DFT results

ordered MgTe<sub>0.2</sub>Se<sub>0.8</sub> in Immm, orthorhombic, +1% (100) biaxial strain
functional: DFT-r2SCAN
mean atomic volume: 21.9 Å³ per atom

In<sub>2</sub>Al<sub>2</sub>NAs<sub>3</sub> in Pmm2, orthorhombic, ε_[001] = -1%, uniaxial
functional: DFT-PBEsol
mean atomic volume: 21.5 Å³ per atom

hexagonal Li3Sb in P63/mmc, +3.6% biaxial strain in the (0001) plane
functional: DFT-PBEsol
mean atomic volume: 20.7 Å³ per atom
experiment: unstrained Li3Sb (P63/mmc): volume 19.88 Å³/atom (diffraction)

Rb<sub>2</sub>Pb<sub>2</sub>AsP in R3m, rhombohedral
functional: DFT-PBEsol
mean atomic volume: 33.6 Å³ per atom

Ba<sub>2</sub>Au<sub>5</sub>Sb<sub>2</sub>P in P-4m2, tetragonal
functional: DFT-PBEsol
mean atomic volume: 24.8 Å³ per atom

RuFeNi4 in Pmmm
functional: SevenNet-0 (machine-learned potential)
mean atomic volume: 11.6 Å³ per atom

Cd2SnGeSb4 in Ama2
functional: MACE-MPA-0 (machine-learned potential)
mean atomic volume: 34.7 Å³ per atom

Zr<sub>6</sub>RuCd<sub>2</sub> in P-62m, hexagonal
functional: SevenNet-l3i5 (machine-learned potential)
mean atomic volume: 21.9 Å³ per atom

CuPN<sub>2</sub> in I-42d, tetragonal
functional: DFT-HSE06
mean atomic volume: 9.6 Å³ per atom

CsNa2Bi in Fm-3m
functional: OFR2
mean atomic volume: 33.4 Å³ per atom

Sr2Pb4O4BrCl3 in P1, -1% biaxial strain in the (001) plane
functional: r2SCAN+rVV10
mean atomic volume: 23.9 Å³ per atom

Ta3PdSi3 in C2/m
functional: MACE-MPA-0 (machine-learned potential)
mean atomic volume: 15.1 Å³ per atom